Simulation summary

- Cs<sub>6</sub>OSe<sub>2</sub> (space group P-3m1): hybrid DFT (HSE06) average volume per atom 39.3 Å3/atom
- Co6SiGe3 (space group Cm), -1.2% uniaxial strain along [001]: DFT (r2SCAN) average volume per atom 12.1 Å3/atom
- C8H18N2O4 (space group C2/m), at 4.5 GPa: rVV10 average volume per atom 6.9 Å3/atom [observed: C8H18N2O4 (C2/m) at ambient pressure: volume = 8.38 Å³/atom (298 K, diffraction)]
- BiAu<sub>3</sub>Na<sub>2</sub>RbAs (space group R3m): DFT (PBEsol) average volume per atom 25.8 Å3/atom
- Li2CaAg2As2 (space group R-3m): mBEEF average volume per atom 18.8 Å3/atom
- In<sub>2</sub>Ag<sub>6</sub>Au<sub>3</sub> (space group C2/m): HSE12s+SOC average volume per atom 18.3 Å3/atom
- Al<sub>2</sub>Ta<sub>5</sub>W (space group P-4m2): DFT (PBEsol) average volume per atom 16.7 Å3/atom
- C<sub>3</sub>H<sub>12</sub>GaN (space group R3m), at p = 2 GPa: HSE06+D3 average volume per atom 8.1 Å3/atom [observed: C3H12GaN (R3m) at ambient pressure: volume = 9.78 Å³/atom (150 K, diffraction)]
- Ga<sub>3</sub>Al<sub>5</sub>N<sub>6</sub>Sb<sub>2</sub> (space group Cm): DFT (r2SCAN) average volume per atom 14.3 Å3/atom
- Al<sub>3</sub>Cu<sub>2</sub>Ru (space group P-3m1): SevenNet-l3i5 (machine-learned potential) average volume per atom 13.3 Å3/atom
- K<sub>4</sub>Zn<sub>4</sub>As<sub>2</sub>BiSb (space group I4mm): hybrid DFT (HSE06) average volume per atom 27.3 Å3/atom
- Rb2LaReN4 (space group I-4), at 0.5 GPa: DFT (r2SCAN) average volume per atom 21.2 Å3/atom